{"formula": "LiBGeO₄", "sg": "#82", "xc": "SevenNet-0+D3(BJ) (machine-learned potential)", "cell volume per atom [Å³ per atom]": 10, "experiment": "volume = 9.99 Å³/atom (diffraction)"}
{"formula": "ordered Ge₂.₅Si₀.₅N₄", "sg": "#6", "case": "point defect In_Ge (site 3 of 5), doped with 10% indium", "xc": "DFT-PBEsol", "remark": "doubtful: the moment doesn't fit the electron count, so bands are partly filled on this k-mesh", "total magnetization of the cell [μB]": 0.705, "largest single-site spin moment (m_max) [μB]": 0.102}